DFT results

rubidium lithium bromide RbLiBr<sub>2</sub> (#71), at 4.5 GPa by r2SCAN -> V/N 26.5 Å³ per atom; vs measured: RbLiBr2 (Cmcm) at ambient pressure: volume 31.56 Å³/atom (diffraction)
cadmium zinc sulfide CdZn<sub>2</sub>S<sub>3</sub> (#186) by Stillinger-Weber (force field) -> V/N 21.4 Å³ per atom
Al<sub>2</sub>B<sub>5</sub>N<sub>6</sub>P (#160), -1.5% biaxial strain in the (0001) plane by PBEsol -> V/N 7.7 Å³ per atom
platinum silicide PtSi (#12) by HSE12s -> V/N 15.9 Å³ per atom; vs measured: PtSi (Pnma): volume 14.79 Å³/atom (diffraction)
Hf<sub>2</sub>PdAu intermetallic (#225) by WC -> V/N 18.5 Å³ per atom
V<sub>2</sub>Ni intermetallic (#12) by HSE06 -> V/N 12.0 Å³ per atom
BaSrMgB2S6 (Cm) by PET-MAD-S 1.6 (machine-learned potential) -> V/N 21.9 Å³ per atom
strontium bismuth oxide SrBi<sub>2</sub>O<sub>4</sub> (#12) by PBEsol -> V/N 18.7 Å³ per atom